DFT results

r²SCAN+rVV10 run on Ir₄Mg (I4/m, no. 87), (110) surface, 12.9 Å film finished: electron work function = 5.18 eV
HSEsol+SOC run on Mo₃Zn₂O₈ (P6₃mc, no. 186), tin atom occupying a molybdenum lattice site, 1 in 6 (remark: doubtful: this method may have relaxed the cell to another structure than the given one) finished: theoretical widest DOS gap near the Fermi level E_F = 1.265 eV, theoretical E_gap (HOMO-LUMO) = 1.265 eV; vs experiment: undoped Mo3Zn2O8 (polar hexagonal A2Mo3O8 (kamiokite type), P63mc): band gap = 1.75 eV (single crystal, optical transmittance)
WC run on β-TiAl₂O₅ (Cmcm, no. 63), zirconium atom occupying a titanium lattice site, 1 in 6 finished: theoretical widest DOS gap near the Fermi level E_F = 3.099 eV, theoretical E_gap (HOMO-LUMO) = 3.099 eV
HISS run on Ga₂In₂Ca (I4/mmm, no. 139), (100) surface, 4.6 Å film finished: theoretical energy gap = 0.00 eV
LDA run on FeC6Sn2N6 (P-3), sheet, 1 layer finished: theoretical E_g (direct) = 3.749 eV
Stillinger-Weber (force field) run on ordered Cd₀.₅Zn₀.₅S (Pmc2₁, no. 26), (110) surface, 10.2 Å film finished: surface energy σ = 0.90 J/m²
r2SCAN run on Ga₃RuY₃Ge₂ (P31m, no. 157), neutral germanium-on-gallium antisite defect, 27-atom cell finished: avg. 1NN radial relaxation around the defect (+ outward, − inward) = 0.010 Å, maximum displacement of a host atom from its unrelaxed position = 0.062 Å
PBEsol run on ZnMnZr₂ (P4/mmm, no. 123), neutral zinc vacancy defect, 32-atom cell, from the pure elements finished: defect formation energy = 1.29 eV
SG4 run on ordered Ta₀.₅Nb₁.₅C (Pmn2₁, no. 31), (010) surface, 10.9 Å film (remark: doubtful: it includes the strain energy of another functional's geometry) finished: surface energy σ = 3.56 J/m²
r²SCAN+D3(BJ) run on RuSe2 (C2/m) finished: lattice parameter a = 11.51 Å, b-axis length = 7.147 Å, unit-cell parameter c = 8.007 Å, calculated density = 7.251 g cm⁻³, average nearest-neighbor distance = 2.437 Å, ∠(a, c) of the conventional cell = 133.9 deg; vs experiment: RuSe2 (pyrite, Pa-3): density = 8.25 g/cm³
r2SCAN run on InTi₃ (Fm3̄m, no. 225), neutral titanium-on-indium antisite defect, 32-atom cell (remark: doubtful) finished: density of states N(E) averaged over approximately E_F ± 0.4 eV = 0.930 states/eV per atom, spin polarization ratio near the Fermi energy = -17.88 %, M_tot per cell = 20.43 Bohr magnetons, largest local spin magnetic moment μ_spin = 1.648 Bohr magnetons
PBEsol run on Al₂Rh₄FeMn (P4/mmm, no. 123), silver atom occupying a rhodium lattice site, 1 in 16 finished: ΔE_sub = 1.67 eV
HSE06 run on chalcopyrite CdSiAs₂ (I4̄2d, no. 122) finished: theoretical widest DOS gap near the Fermi level E_F = 1.505 eV, theoretical E_gap (HOMO-LUMO) = 1.505 eV; vs experiment: band gap = 1.6 eV (chalcopyrite, 298 K)
PBEsol run on ordered Zr₅Mo₀.₅W₀.₅ (P1̄, no. 2) finished: bulk elastic modulus = 104 GPa
PBEsol run on Al₃Ga₄AsSb₆ (Cm, no. 8), zinc atom occupying a gallium lattice site (site 3 of 4), 1 in 12 finished: ΔE_sub = 0.43 eV
PBEsol run on Fe₆MnGe₆ (P6/mmm, no. 191) finished: density of states N(E) averaged over approximately E_F ± 0.4 eV = 0.873 states/eV per atom, spin polarization ratio near the Fermi energy = -49.60 %, largest local spin magnetic moment μ_spin = 3.637 Bohr magnetons
r²SCAN-L run on RuRh2NiAl4 (P4mm), neutral Al vacancy (next to 6 Al, 4 Rh and 4 Ru), 32-atom cell finished: density of states N(E) averaged over approximately E_F ± 0.4 eV = 0.420 states/eV per atom
HSE06 run on Y3Te2Se (I4/mmm) finished: density of states N(E) averaged over approximately E_F ± 0.2 eV = 0.428 states/eV per atom
PBEsol run on In₂F₃ (C2/m, no. 12), (010) surface, 4.3 Å film finished: theoretical E_g (direct) = 2.134 eV
HSE06 run on ilmenite-type ZnTiO3 (R-3), (10-11) surface, 4.2 Å film finished: ionization potential = 7.18 eV
r2SCAN run on Al₅Rh₄Ir (P4/mmm, no. 123), neutral hydrogen interstitial, 40-atom cell finished: maximum displacement of a host atom from its unrelaxed position = 0.091 Å
r²SCAN+rVV10 run on OsTe₂ (Pnnm, no. 58), (010) surface, 16.0 Å film (remark: doubtful: it includes the strain energy of another functional's geometry) finished: surface energy σ = 1.38 J/m²
LC-ωPBE run on Cd6Hg2PS7 (Cmm2), middle pair finished: theoretical widest DOS gap near the Fermi level E_F = 2.275 eV, theoretical E_gap (HOMO-LUMO) = 0.000 eV, largest local spin magnetic moment μ_spin = 0.468 Bohr magnetons
PBEsol+SOC run on Co3CuO (Pm-3m) finished: net magnetic moment μ = 0.77 μB/atom